Computed values

Within HSE06, In2Sc3GaN6 (space group Pm) is found to have an enthalpy of formation of -0.96 eV per atom.

Within r2SCAN, Ge4IrPd2 (space group P-1) (uniaxial strain ∥ [001]: -1%) is found to have an atomic volume of 16.7 Å³/atom.

AsBaRb (space group P-62m) was studied in PBEsol, where its lowest zone-centre optic mode frequency (negative when imaginary) equals -33.62 cm⁻¹.

Co5Ga2Mn (space group I4/mmm) (+2% biaxial (110) strain at constant perpendicular cell length) was studied in r2SCAN, where its near-Fermi-level density of states (DOS, window half-width ≈ 0.2 eV) equals 0.350 states/eV per atom, its near-E_F spin polarization equals 12.62 % and its largest local spin magnetic moment μ_spin equals 3.365 Bohr magnetons.

SSeTe2Zn4 (space group P-4m2) was studied in PBEsol, where its bulk modulus B_0 equals 59 GPa.

LuAgO2 (space group P63/mmc) (+3.38% shear strain between [0001] and [1-100]) was studied in HSE06, where its theoretical electronic band gap equals 3.58 eV.

C2GeN2Se2 (space group P-1) was studied in r2SCAN+rVV10, where its hole eff. mass (directional harmonic avg.) equals 0.748 m₀.

Cu2GaNi3 (space group Cmmm) (uniaxial strain ∥ [001]: +3%) was studied in MACE-MPA-0 (machine-learned potential), where its atomic volume equals 11.7 Å³/atom.

Within HSE06, SeTe2Zn3 (space group C222) (-0.75% (001) biaxial strain) is found to have a distance from Zn to its farthest first-shell neighbor of 2.680 Å and an ε_⊥ (normal to the (001) plane) of 0.599 %.

Experimentally, YC2 (I4/mmm) has a volume of 13.95 Å³/atom (diffraction). yttrium dicarbide (YC2) (space group C2/m) was studied in r2SCAN, where its atomic volume equals 13.2 Å³/atom.

Co3FeNi3 (space group R3m) was studied in PBEsol, where its magnetic moment equals 1.30 Bohr magnetons per atom.

Ge4Pt4Zr3 (space group Immm) was studied in SOGGA (remark: doubtful: it includes the strain energy of another functional's geometry), where its enthalpy of formation equals -0.89 eV per atom.

Within r2SCAN+D4, C2H8ClN5O (space group P-1) (uniaxial strain ∥ [001]: -4.5%) (remark: doubtful) is found to have a hole eff. mass (directional harmonic avg.) of 5.492 m₀.

Within r2SCAN, Ni7Pt2 (space group P-62m) is found to have a near-Fermi-level density of states (DOS, window half-width ≈ 0.2 eV) of 1.224 states/eV per atom, a near-E_F spin polarization of -74.81 % and a largest local spin magnetic moment μ_spin of 0.890 Bohr magnetons.

O3SSi2 (space group C2) (ordering with C2 symmetry, 54% of pairs unlike) was studied in PBEsol, where its atomic volume equals 16.7 Å³/atom.

Ag2AuRbS2 (space group C2/c) was studied in MACE-MPA-0 (machine-learned potential), where its atomic volume equals 30.9 Å³/atom.

Within rVV10, C10H5Cl2NO2 (space group P-1) (remark: doubtful) is found to have a hole eff. mass (directional harmonic avg.) of 4.515 m₀.

F6HfInNa (space group P312) was studied in AK13, where its hole eff. mass (directional harmonic avg.) equals 2.341 m₀.

Within r2SCAN, SSn5Te4 (space group R-3m) (+2% biaxial (10-10) strain at constant perpendicular cell length) is found to have an elastic strain energy of 7.771 meV per atom and a mean in-plane stress (negative in compression) of 1.974 GPa.

Within optB88-vdW, cementite-type CCr3 is found to have a theoretical electronic band gap of 0.00 eV.

Within rev-vdW-DF2, Ge3Se3SnTe (space group Pm) (+2.4% (001) biaxial strain) is found to have a hole eff. mass (directional harmonic avg.) of 0.448 m₀, an elastic strain energy of 6.084 meV per atom and a mean in-plane stress (negative in compression) of 1.522 GPa.

Experimentally, unstrained CoFe (CuZn type, Pm-3m) has a saturation moment per atom of 2.35 μB (0 K, ordered state). B2 CoFe (space group Pm-3m) (+4.5% (110) biaxial strain) was studied in HSE06, where its magnetic moment equals 2.50 Bohr magnetons per atom.

AgAuNa2Te2 (space group P-6m2) was studied in HSE06, where its bulk modulus B_0 equals 31 GPa.

NbNi8V (space group Pmmm) was studied in PBEsol, where its enthalpy of formation equals -0.11 eV per atom.